First-principles data

At the vdW-DF-C09 level, Mg substituting for In in Sc3Zn2In (P4/mmm) (11.1% Mg) shows a DOS near EF (about ±0.4 eV) of 0.756 states/eV per atom. According to HSE06 hybrid DFT, a (010)-oriented surface of In₃GaPSb₃ (Cm) (slab thickness = 8.8 Å) has a valence band maximum below the vacuum level of 5.1 eV. At the r2SCAN meta-GGA level, a neutral N vacancy (site 1 of 3) in HfNb5C3N3 (P3m1) (48-atom cell, from the pure elements) shows an energy of formation of 3.1 eV. According to optB88-vdW, Al substituting for Ge (Al_{Ge}) in W₃MoGe₂Si₆ (C2/m) (25% Al doping) has a DOS near EF (about ±0.4 eV) of 0.206 states/eV per atom. According to DFT (PBEsol), a neutral H interstitial in Ge7Si7C2 (Cm) (32-atom cell) (remark: doubtful: it relaxed to a cell whose proportions differ from the given one's by over 8%) has a calculated HOMO-LUMO gap of 0.000 eV. According to HSEsol, a (100)-oriented surface of Cu₂GeS₂Te (Imm2) (slab thickness = 7.8 Å) (remark: doubtful: it includes the strain energy of another functional's geometry) has a surface energy of 0.4 J/m2. According to r2SCAN+rVV10, a neutral Si-on-Pt antisite (12-fold site) in SrPt3Si2 (P63/mmc) (36-atom cell) (remark: doubtful) has a DOS near EF (about ±0.4 eV) of 0.350 states/eV per atom. According to HSE06 hybrid DFT, a (100)-oriented surface of SnS (I4/m) (slab thickness = 11.1 Å) has a valence band maximum below the vacuum level of 5.5 eV. In experiments on SnS (orthorhombic (GeS-type, Pnma)), the ionisation energy is 4.87 eV ((100) face, XPS secondary cut-off).